Computed values

When a thin film exposing the (010) face of strontium chloride (approximately 13 Å thick, with Br on the outermost Cl sites) is calculated with PBEsol, the calculated band gap is 4.5 eV. When the Ga2AlN3(010) surface (No. 44) (thickness t = 14.2 Å) is calculated with HSE06@PBE, the calculated band gap is 3.4 eV. In the lab, Ga2AlN3 (alloy, P63mc) shows a band gap of 4.09 eV (film, photoluminescence peak). We ran PBE+rVV10L on a thin film exposing the (11-20) face of yttrium diboride (approximately 12 Å thick, with Lu on the outermost Y sites) and found that its calculated band gap is 0.0 eV. When AlGa3P4 (No. 215) is calculated with PBE, the calculated band gap is 1.6 eV. We ran r2SCAN on the (11-20) surface of wurtzite MgSe (P63mc) (8.4 Å film) and found that its calculated band gap is 3.5 eV. As measured, bulk MgSe (zincblende, F-43m) has a band gap of 4.0 eV. We ran PBE0@PBE on the (010) surface of Al4PAs3 (Cm) (4.0 Å film) and found that its calculated band gap is 3.5 eV. When the MgHfN2(110) surface (No. 122) (thickness t = 6.9 Å) is calculated with HSE06@PBE, the calculated band gap is 2.2 eV. We ran PBE on the rubidium carbonate(10-11) surface (No. 193) (thickness t = 6.1 Å) and found that its calculated band gap is 2.3 eV. We ran PW91 on the tantalum pentoxide(010) surface (No. 65) (thickness t = 19.7 Å) and found that its calculated band gap is 0.9 eV. Measurements on bulk Ta2O5 (Amm2) find a band gap of 4.0 eV (powder, diffuse reflectance). We ran r2SCAN on Na2AgAuTeSe (No. 25) (remark: doubtful: so small a gap may close between the k-points) and found that its calculated band gap is 0.1 eV. We ran HSE06@PBE on the PbSb2O6-type calcium metaantimonate(11-20) surface (thickness t = 10.5 Å) and found that its calculated band gap is 3.6 eV. In the lab, bulk CaSb2O6 (layered structure, P-31m) shows a band gap of 3.6 eV. We ran PBEsol on MnAsPO6 (No. 149) and found that its calculated band gap is 1.2 eV.